Calculated properties

DFT (PBE) gives CdMgSe$_{2}$ (space group P3m1) a computed band gap of 1.30 eV.

DFT (r2SCAN) predicts that a neutral Ga-on-In antisite defect (site 3 of 3) in GaInAs$_{2}$ (space group Amm2) (32-atom supercell, elemental reference states) has a formation energy of -0.09 eV.

DFT (PBEsol) gives a slab cut parallel to the (100) plane of MoWTa (approximately 8 Å thick, indexed in the unit cell of the ordered structure) a work function of 4.17 eV.

PBEsol+U gives CsCrCl3 (space group C2/m) (remark: not the ground state) a net magnetic moment of 0.80 μB/atom.

DFT (PBEsol) predicts that Pb2O3 (space group Cmcm) has a volume of 15.1 Å³/atom. As measured, Pb2O3 (P21/c) has a volume of 15.28 Å³/atom (diffraction).

DFT (PBEsol) gives a neutral As vacancy in Ga3AsSb2 (space group I-4m2) (30-atom cell, from the pure elements) a formation energy of 2.95 eV.

SCAN predicts that a substitutional O impurity at the N site (next to 3 Hf, 2 Ti and 1 Zr) in TiZrHf$_{2}$N$_{4}$ (space group P2/m) (6.25% O-doped) has a density of states within about 0.4 eV of the Fermi level of 0.349 states/eV per atom.

DFT (LDA) gives a (100) slab of Pb$_{5}$Se$_{3}$Te$_{2}$ (space group C2/m) (19.1-Å-thick slab) an ionization energy of 4.94 eV.